Within hybrid DFT (HSE06), CsRb₂TcO₄ (space group No. 82) is found to have a calculated smallest direct gap of 2.603 eV.
Within DFT (LDA), BiSe₂ (space group No. 2) (external pressure of 1 GPa) is found to have a calculated smallest direct gap of 0.223 eV.
Within DFT (r2SCAN), Cr₄Mg₂CAs (space group No. 164) (remark: doubtful; without LO-TO splitting) is found to have a top optical phonon of 600 cm-1.
Cu₂MnCl₄ (space group No. 82) was studied in DFT (r2SCAN), where its net moment equals 0.7 μB/atom.
Within r2SCAN+rVV10, a nanosheet of SnGeBi₄Se₈ (remark: doubtful) is found to have an ionization energy of 5.8 eV.
Within DFT (PBEsol), TaNbC₂ (space group No. 187) (external pressure of 5 GPa) is found to have a lowest optical phonon at the zone centre (negative if imaginary) of 165.5 cm⁻¹.
Na₃InCl₆ (space group No. 148) was studied in PET-OMAD-S+D3(BJ) (machine-learned potential) (remark: without LO-TO splitting), where its top optical phonon equals 283 cm-1.
Cd2Zn3Ga3 (space group R32) (+1% biaxial strain in the (0001) plane) was studied in hybrid DFT (HSE06), where its volume equals 19 Å³/atom.
NbAsO5 (space group P4/nmm) was studied in DFT (PBEsol), where its lowest optical phonon at the zone centre (negative if imaginary) equals -70.92 cm⁻¹, its mean electronic relative permittivity equals 4.482, its long-wavelength refractive index (mean over directions) equals 2.117 and its birefringence (extraordinary less ordinary index) equals -0.043.
PtN₂ (space group No. 205) (-1.6% biaxial strain parallel to (001)) was studied in DFT (r2SCAN) (remark: doubtful), where its mean electron mass equals 0.57 m_e.
La4Ti3O12 (space group R-3) (+1.6% biaxial strain in the (0001) plane, other dimensions held) was studied in DFT (r2SCAN), where its mean distance to the nearest neighbour equals 2.038 Å, its shortest distance from Ti to its first shell of neighbours equals 1.881 Å and its longest distance from Ti to its first shell of neighbours equals 2.130 Å.
Within DFT (r2SCAN), CsVCl₆ (space group No. 166) is found to have a volume of 30 Å³/atom.
Within HSEsol, Ti2NbGa2 (space group P4/mbm) is found to have a calculated band gap of 0.0 eV.
Within DFT (r2SCAN), Hf₈Co₄SnSb₃ (space group No. 8) is found to have an energy of formation of -0.4 eV/atom.
C4H6AuF6N2P (space group Pa-3) (-2% uniaxial strain along [110]) was studied in r2SCAN+D3(BJ) (remark: doubtful), where its hole mass (harmonic mean over directions) equals 4.883 m_e.
Fe₂PtPd₃Rh₂ (space group No. 47) was studied in PET-OMat-S (machine-learned potential), where its lowest optical phonon at the zone centre (negative if imaginary) equals 88.99 cm⁻¹.
Ta₄FeP (space group No. 124) (+1.2% biaxial strain parallel to (001)) was studied in SOGGA, where its calculated band gap equals 0.0 eV.
Within HSE12, Ti5Ru6Al (space group Immm) is found to have a density of states within about 0.4 eV of the Fermi level of 0.203 states/eV per atom.
Within DFT (r2SCAN), RuIrNi₄Al₂C (space group No. 123) ([110] axis strained uniaxially by +3.6%) is found to have a density of states within about 0.4 eV of the Fermi level of 0.575 states/eV per atom, an energy relative to the unstrained cell of 7.690 meV/atom and a uniaxial stress, positive in tension of 5.496 GPa.
Within PET-MAD-S 1.6+D3(BJ) (machine-learned potential), C6F4I2 (space group P21/c) (+2% biaxial strain in the (001) plane) is found to have a volume of 18 Å³/atom. Experiment gives unstrained C6F4I2 (P21/c) a volume of 17.39 Å³/atom (180 K, diffraction).
Within DFT (PBEsol), Lu2Pt2In (space group P4/mbm) is found to have a volume of 20 Å³/atom.
H₂Mg₂O₃ (space group No. 164) was studied in GW (G0W0 from r2SCAN), where its calculated smallest direct gap equals 6.940 eV.
NiAu₇ (space group No. 139) was studied in DFT (r2SCAN) (remark: doubtful: it includes the strain energy of another functional's geometry), where its energy of formation equals 0.1 eV/atom.
NiTe2 (space group R-3m) was studied in vdW-DF3-opt2, where its calculated band gap equals 0.0 eV. In the lab, NiTe2 (P-3m1) shows a band gap of 0 eV (a metal, no gap).
Within SevenNet-l3i5 (machine-learned potential), Zr₃Fe₂Ni (space group No. 139) is found to have a lowest optical phonon at the zone centre (negative if imaginary) of 54.74 cm⁻¹.
Within DFT (r2SCAN), HfAuB₄ (space group No. 191) is found to have a density of states within about 0.2 eV of the Fermi level of 0.331 states/eV per atom.
VSSe (space group No. 8) (FM) was studied in r2SCAN+D3(BJ), where its energy of formation equals -1.0 eV/atom.
Within r2SCAN+rVV10, p-chloranil (C₆Cl₄O₂) (+1.5% biaxial strain parallel to (001)) (remark: doubtful) is found to have a mean electron mass of 3.80 m_e.
Within DFT (r2SCAN), TaCo₂Ga (space group No. 123) is found to have a net moment of 0.5 μB/atom.
HfPdCuIn (space group F-43m) was studied in DFT (PBEsol), where its volume equals 16 Å³/atom.
Within DFT (PBEsol), Tl₄SnSe₈ (space group No. 160) is found to have a volume of 28 Å³/atom.
Within DFT (PBEsol), Ga₇N₃P₃As (space group No. 44) is found to have an energy of formation of -0.3 eV/atom.